First-principles data

Formula; Space group; Case; experiment; Functional; Remark; Result
orthorhombic Ge5Si3C2(010) surface; Imm2, #44; slab thickness = 5.4 Å; -; GGA-PBEsol; -; E_vac − EF 4.6 eV
monoclinic Hg3Zn3S4Te2; Cm, #8; -; -; PET-OMat-S (machine-learned potential); -; ΔHf -0.4 eV atom⁻¹
trigonal Ga2B4As3Sb3; P3m1, #156; aluminum on the boron site (site 3 of 4), site fraction 1/12; -; PET-MAD-S 1.6 (machine-learned potential); -; substitutional energy 0.1 eV
rhombohedral Ag2TcI6; R-3, #148; -; -; LDA; -; near-Fermi-level density of states (DOS, window half-width ≈ 0.2 eV) 0.998 states/eV per atom
monoclinic WMo2Ge3Si3; Cm, #8; niobium on the molybdenum site (next to 6 Ge and 4 Si), site fraction 1/6; -; HSE12s; -; near-Fermi-level density of states (DOS, window half-width ≈ 0.4 eV) 0.162 states/eV per atom
CoPd5; Cmmm; (100) surface, 7.6 Å film; -; HSE03; -; calculated E_gap 0.0 eV
WRh3; P63/mmc; Pd substituting for W, 1 in 6; -; optPBE-vdW; doubtful: it includes the strain energy of another functional's geometry; substitutional energy 1.4 eV
Y3Zn2Ga; P4/mmm; neutral Y-on-Zn antisite, 24-atom cell; -; r²SCAN; -; near-Fermi-level density of states (DOS, window half-width ≈ 0.4 eV) 0.851 states/eV per atom
tetragonal SrAg6Sn2; P4/mmm, #123; neutral missing tin atom, supercell size: 36 atoms; -; BEEF-vdW; -; near-Fermi-level density of states (DOS, window half-width ≈ 0.4 eV) 0.353 states/eV per atom
tetragonal LaIr2GeSi; I4mm, #107; -; -; vdW-DF-cx; -; near-Fermi-level density of states (DOS, window half-width ≈ 0.4 eV) 0.405 states/eV per atom
rhombohedral AgSb3; R-3m, #166; -; -; GGA-PBEsol; -; near-Fermi-level density of states (DOS, window half-width ≈ 0.4 eV) 0.454 states/eV per atom
trigonal PtSnMoS6; P312, #149; -; -; LDA; doubtful: the gap is so narrow that the bands may be inverted; hole effective mass (harmonic mean over directions) 0.724 m_e
tetragonal Nb5Se4; I4/m, #87; -; -; PET-MAD-S 1.6 (machine-learned potential); -; ΔHf -0.8 eV atom⁻¹
tetragonal NbV5W4(101) surface; P4/mmm, #123; slab thickness = 12.0 Å; -; GGA-PBEsol; -; γ_surf 3.4 J/m^2
IrCoAl2; -; (110) film, roughly 10 Å in thickness, outermost Al sites occupied by Ge; -; LDA; -; E_vac − EF 5.0 eV
triclinic Rb2Ga2Se3S; P1, #1; -; -; HSE; -; conduction-band effective mass 0.28 m_e
MgTaPt2; P4/mmm; -; -; MACE-MPA-0 (machine-learned potential); -; volume 16 Å³ per atom
rhombohedral Rh2Co4Pt; R3m, #160; -; -; GGA-PBEsol; -; magnetization M 1.1 μB/atom
monoclinic TiSn2Pt2Se10; C2/m, #12; sheet, 1 monolayer; -; HSE06+D3(BJ); -; conduction band minimum below the vacuum level 5.2 eV
monoclinic Ag3Pt2Cu3; C2/m, #12; -; -; LDA; doubtful: it includes the strain energy of another functional's geometry; enthalpy of mixing ΔH_mix from the R-3m end members Pt5Cu3 and Ag5Cu3 18.57 meV atom⁻¹
Y2Ir4GaGe3; P-4m2; neutral Ga-on-Y antisite, 30-atom cell, from the pure elements; -; r²SCAN; -; energy of formation 3.8 eV
trigonal InGa3Al2N6; P31m, #157; -; -; PET-MAD-S 1.6 (machine-learned potential); -; volume 12 Å³ per atom
tetragonal Nb5In; P4/mmm, #123; -; -; PET-OMAD-S (machine-learned potential); -; "elastic constant C44 32.81 GPa; polycrystalline Poisson's ratio ν (Hill average) 0.381; polycrystalline longitudinal sound velocity 4.625 km s⁻¹; transverse sound velocity vt of the polycrystalline aggregate 2.031 km s⁻¹; ΘD (elastic) 259.6 K"
tetragonal Ba4Mg3Ag(110) surface; P4/mmm, #123; slab thickness = 8.9 Å; -; HSE; doubtful: it includes the strain energy of another functional's geometry; γ_surf 0.4 J/m^2
tetragonal La2Ir3PdSi4; P-4m2, #115; neutral missing silicon atom (site 1 of 3), 30-atom cell, chemical potentials of the pure elements; -; optB88-vdW; doubtful: it includes the strain energy of another functional's geometry; energy of formation 2.2 eV
orthorhombic Sc14HfTi; Amm2, #38; -; -; HSE; -; near-Fermi-level density of states (DOS, window half-width ≈ 0.4 eV) 1.243 states/eV per atom
tetragonal GdFe2B2(101) surface; I4/mmm, #139; slab thickness = 10.0 Å; -; HSEsol; -; magnetization M 2.2 μB/atom
Tl2PbZrS4; C2/c; neutral Zr-on-Pb antisite, 32-atom cell; -; r²SCAN; doubtful: the moment doesn't fit the electron count, so bands are partly filled on this k-mesh; "M_tot per cell 1.889 Bohr magnetons; largest on-site spin moment 0.558 Bohr magnetons"
NaCl-type GaTe(001) surface; -; slab thickness = 8.7 Å; bulk GaTe (monoclinic layered, C2/m): band gap = 1.66 eV (photoluminescence); GGA-PBEsol; -; calculated E_gap 0.0 eV
tetragonal Lu2MoO6; I-42m, #121; -; -; GGA-PBEsol; without LO-TO splitting; highest phonon wavenumber at q = 0 (without LO–TO splitting) 947 cm⁻¹
2H-NbS2; -; strontium on the niobium site, site fraction 1/8; -; r2SCAN+D3(BJ)+SOC; doubtful: the cells may differ in a second way, such as a distortion that only some of them made, so their differences needn't come from the stated change; near-Fermi-level density of states (DOS, window half-width ≈ 0.4 eV) 0.558 states/eV per atom
monoclinic Ca2ZnGa6; C2/m, #12; neutral interstitial gallium, supercell size: 36 atoms; -; HSE; -; near-Fermi-level density of states (DOS, window half-width ≈ 0.4 eV) 0.257 states/eV per atom